When intermetallic IrTi$_4$Al$_5$ [P4/mmm] is calculated with r2SCAN+SOC, the formation energy from the elements is -0.6 eV/atom.
When BaMgF4 [Cmcm] is calculated with HSE06+BSE, the E$_b$ (lowest direct exciton) is 1.399 eV, the optical gap (lowest bright exciton) is 7.902 eV and the n$_{BSE}$(589 nm) is 1.541. In the lab, BaMgF4 (Cmc21) shows a refractive index of 1.4529 (single crystal, at 480.125 nm, least principal value, 295 K).
We ran RPA@PBEsol on molybdenum manganese gallium carbide (Mo$_3$MnGa$_2$C$_2$) [P3m1] (remark: doubtful: it includes the strain energy of another functional's geometry) and found that its formation energy from the elements is -0.2 eV/atom.
When Ba1 Ca1 Co1 Mn1 O5 [I4/mmm] (+1% strain applied along the [001] axis) is calculated with DFT-PBEsol (remark: doubtful), the atomic volume is 12 Å³ per atom.
When barium lead tin oxide (BaPbSn$_2$O$_6$) [Pmm2] (-3% (010) biaxial strain) is calculated with HSE06@PBE, the theoretical smallest direct gap is 3.924 eV.
We ran DFT-PBEsol on beta-cesium tin tribromide (+3% (001) biaxial strain, out-of-plane dimension fixed) and found that its strain energy is 8.845 meV/atom and its mean biaxial stress (tension positive) is 1.216 GPa.
When wurtzite zinc sulphide [P6$_3$mc] (+3% (11$\bar{2}$0) biaxial strain) is calculated with DFT-PBEsol, the ε$_⊥$ (normal to the (11$\bar{2}$0) plane) is -2.239 %.
We ran DFT (LDA) on Pb4O2TeSe [Amm2] (remark: doubtful: it includes the strain energy of another functional's geometry) and found that its formation energy from the elements is -0.7 eV/atom.
When L12 uranium trialuminide is calculated with DFT (LDA) (remark: not the ground state; doubtful), the mean Fermi velocity ⟨v$_F$⟩ is 2.022 10⁵ m/s.
When Ta5W4Mo [P4/mmm] is calculated with PET-OMat-S (machine-learned potential), the atomic volume is 17 Å³ per atom.
When intermetallic LiScRhPt [F$\bar{4}$3m] is calculated with WC, the mean density of states in a window of roughly ±0.2 eV centred on E$_F$ is 0.322 states/eV per atom and the mean Fermi velocity ⟨v$_F$⟩ is 7.805 10⁵ m/s.
When intermetallic Fe$_3$Sn [P6$_3$/mmc] (+1% strain applied along the [1$\bar{1}$00] axis) is calculated with HISS (remark: doubtful: the cells may be in different spin or electronic states, so their differences needn't come from the stated change), the max. atomic spin moment m$_s$ is 3.014 μ_B. Experimentally, unstrained Fe3Sn (P63/mmc) has an ordered moment of 2.2 μB (for Fe, saturation magnetisation).
We ran DFT-PBEsol on As4 Cd2 Si1 Sn1 [Aem2] and found that its total-energy difference E − E(ordered I$\bar{4}$) is 19.96 meV/atom.
When calcium cobalt nickel silicide (CaCoNiSi$_2$) [Imma] is calculated with DFT-HSE06, the theoretical energy band gap is 0.0 eV.
We ran DFT-HSE06 on Co5Ni3Pt2 [Amm2] and found that its total magnetic moment per atom is 1.3 μB per atom.
When intermetallic Co$_4$Cu$_3$Pd [P$\bar{6}$m2] is calculated with rSCAN (remark: doubtful: it includes the strain energy of another functional's geometry), the formation energy from the elements is 0.1 eV/atom.
We ran DFT-HSE06 on Ni3Bi [I4/mmm] (remark: doubtful: it relaxed to a cell whose proportions differ from the given one's by over 8%) and found that its theoretical energy band gap is 0.0 eV.
When Hg2 S3 Se3 Zn4 [P3m1] is calculated with TASK, the CBM effective mass is 0.17 m_e.
We ran r2SCAN+rVV10 on PtS2F2 [C2/m] (at 1.5 GPa) and found that its a is 6.948 Å, its length of lattice vector b is 3.133 Å, its unit-cell parameter c is 8.540 Å, its mass per unit volume is 5.581 g cm⁻³, its avg. NN distance r$_{NN}$ is 1.964 Å and its shortest bond length from Pt to its first coordination sphere is 2.021 Å.
We ran LAK on C4 Cu1 Ga1 N4 [P$\bar{4}$3m] and found that its CBM effective mass is 2.25 m_e.
When Mo2NbPtSe8 [P2/m] (at 2 GPa) is calculated with rev-vdW-DF2, the mean density of states in a window of roughly ±0.4 eV centred on E$_F$ is 0.625 states/eV per atom.
When manganese iron germanide (MnFeGe$_2$) [P4/mmm] (P4/mmm configuration, 67% heteroatomic pairs) is calculated with DFT-PBEsol, the atomic volume is 12 Å³ per atom.
We ran DFT-r2SCAN on ZrAl$_2$ (zirconium dialuminide) [I4$_1$/amd] and found that its mean density of states in a window of roughly ±0.4 eV centred on E$_F$ is 0.312 states/eV per atom.
When Ir4 La2 N1 O1 Si4 [P4/mmm] is calculated with MS1, the mean density of states in a window of roughly ±0.4 eV centred on E$_F$ is 0.324 states/eV per atom.
We ran DFT-r2SCAN on Co3PdNi4 [Pmm2] and found that its theoretical energy band gap is 0.0 eV.
We ran DFT-PBEsol on samarium nickel ruthenium germanide (SmNiRuGe$_2$) [I$\bar{4}$m2] and found that its formation energy from the elements is -0.6 eV/atom.
When C1 Ge1 Si1 Sn1 [Pmm2] is calculated with DFT-r2SCAN, the a is 3.665 Å, the length of lattice vector b is 3.761 Å, the unit-cell parameter c is 10.68 Å, the mass per unit volume is 5.221 g cm⁻³ and the avg. NN distance r$_{NN}$ is 2.225 Å.
When V2MoSn [Ama2] (+1.5% biaxial strain in the (010) plane, other dimensions held) is calculated with DFT-PBEsol, the strain energy is 8.897 meV/atom and the mean biaxial stress (tension positive) is 6.231 GPa.
We ran DFT-r2SCAN on Cr [Im-3m] (-0.5% biaxial strain in the (001) plane) and found that its atomic volume is 11 Å³ per atom. In the lab, unstrained Cr (Im-3m) shows a volume of 11.99 Å³/atom (diffraction).
When barium strontium magnesium sulfide (Ba$_2$SrMgS$_4$) [P2/m] is calculated with PET-MAD-S 1.6+D3(BJ) (machine-learned potential), the B$_0$ is 54 GPa.
When orthorhombic zinc germanium nitride (+2% strain applied along the [001] axis) is calculated with DFT-PBEsol, the theoretical energy band gap is 1.7 eV. Measurements on unstrained ZnGeN2 (Pna21) find a band gap of 3.2 eV.
We ran DFT-PBEsol on Y$_2$Si$_2$O$_7$ (yttrium pyrosilicate) [Fd$\bar{3}$m] (+0.5% strain applied along the [110] axis) (remark: doubtful) and found that its reciprocal of the direction-averaged inverse hole effective mass is 1.456 m_e.